{"compound": "CLiTi2", "space_group": "Cm", "method": "r²SCAN", "volume [Å³/atom]": 15.3}
{"compound": "MgMoO4Sc", "space_group": "Imma", "method": "GGA-PBEsol", "volume [Å³/atom]": 11.3}
{"compound": "B2LuRu3", "space_group": "P6/mmm", "method": "r²SCAN", "volume [Å³/atom]": 12.8, "experiment": "volume = 12.88 Å³/atom (diffraction)"}
{"compound": "InAl3P2Sb2", "space_group": "P-4m2", "method": "GGA-PBEsol", "volume [Å³/atom]": 25.8}
{"compound": "GaPOS3", "space_group": "P1", "system": "-2.4% uniaxial strain along [001]", "method": "GGA-PBEsol", "volume [Å³/atom]": 20.2}
{"compound": "KBiSeTe", "space_group": "R3m", "method": "HSE06", "volume [Å³/atom]": 33.7}
{"compound": "H6PdRb2", "space_group": "Fm-3m", "method": "GGA-PBEsol", "volume [Å³/atom]": 16.8}
{"compound": "AgAl6Cu", "space_group": "Fm-3m", "method": "EAM (force field)", "volume [Å³/atom]": 16.1}
{"compound": "Cl6GeSbTl", "space_group": "P312", "method": "WC", "volume [Å³/atom]": 31.0}
{"compound": "BHS", "space_group": "P21/m", "method": "HSE06+D3", "volume [Å³/atom]": 13.8}
{"compound": "VGe2 (vanadium digermanide)", "space_group": "I4/mmm", "method": "r2SCAN+D3(BJ)-ATM", "volume [Å³/atom]": 14.3}
{"compound": "Sr2Ag6AlGa3", "space_group": "P-6m2", "method": "r²SCAN", "volume [Å³/atom]": 20.7}
{"compound": "Al2InNSb2", "space_group": "Cm", "method": "HISS", "volume [Å³/atom]": 22.8}
{"compound": "HfTe2 (hafnium ditelluride)", "space_group": "P63mc", "system": "biaxially strained by +1% in the (0001) plane", "method": "optB88-vdW", "volume [Å³/atom]": 32.7}
{"compound": "Al2As2GaP", "space_group": "P3m1", "system": "biaxially strained by -1.2% in the (0001) plane", "method": "GFN1-xTB (tight binding)", "volume [Å³/atom]": 21.8}
{"compound": "V2Ag3Au5", "space_group": "Amm2", "method": "r²SCAN", "volume [Å³/atom]": 17.0}
{"compound": "AlGaRu2", "space_group": "P4/mmm", "method": "GGA-PBEsol", "volume [Å³/atom]": 13.3}
{"compound": "AgHfZn4", "space_group": "P4/mmm", "method": "GGA-PBEsol", "volume [Å³/atom]": 15.4}
{"compound": "BaFS2Y", "space_group": "P4/mmm", "method": "LDA", "volume [Å³/atom]": 23.4}
{"compound": "Mo4Nb2W3", "space_group": "P-3m1", "system": "biaxially strained by +1% in the (0001) plane", "method": "PET-MAD-S 1.6 (machine-learned potential)", "volume [Å³/atom]": 16.4}
{"compound": "cubic Laves phase NaPt2", "method": "optB88-vdW", "volume [Å³/atom]": 18.3, "experiment": "volume = 17.45 Å³/atom (diffraction)"}
{"compound": "BaPbSe2", "space_group": "P63/mmc", "method": "HSE06", "volume [Å³/atom]": 32.7}
{"compound": "GaAg3", "space_group": "Pm-3m", "method": "r²SCAN", "volume [Å³/atom]": 16.9}
{"compound": "Ir4Pt", "space_group": "I4/m", "method": "LDA", "volume [Å³/atom]": 14.0}
{"compound": "Ga3N4Ti", "space_group": "Pm-3m", "method": "r²SCAN", "volume [Å³/atom]": 9.7}
{"compound": "BaGaPdSr", "space_group": "R3m", "method": "PET-OMAD-S (machine-learned potential)", "volume [Å³/atom]": 35.9}
{"compound": "t-selenium", "system": "biaxially strained by +3% in the (0001) plane", "method": "r2SCAN+rVV10", "volume [Å³/atom]": 28.1, "experiment": "unstrained Se (P3121): volume = 26.10 Å³/atom (diffraction)"}
{"compound": "CaCdRuZn3", "space_group": "R3m", "method": "PET-OMAD-S (machine-learned potential)", "volume [Å³/atom]": 16.7}
{"compound": "La2NiGaC", "space_group": "P4/mmm", "method": "GGA-PBEsol", "volume [Å³/atom]": 20.6}
{"compound": "BaN8OSi6", "space_group": "Imm2", "system": "at a pressure of 3 GPa", "method": "r²SCAN", "volume [Å³/atom]": 11.7}
{"compound": "Tl4BiSb3", "space_group": "I4/mmm", "method": "HSE06+D3(BJ)", "volume [Å³/atom]": 27.6}
{"compound": "CdPb4STe4", "space_group": "R-3m", "system": "[1-100] axis strained uniaxially by +1%", "method": "r2SCAN+rVV10", "volume [Å³/atom]": 31.2}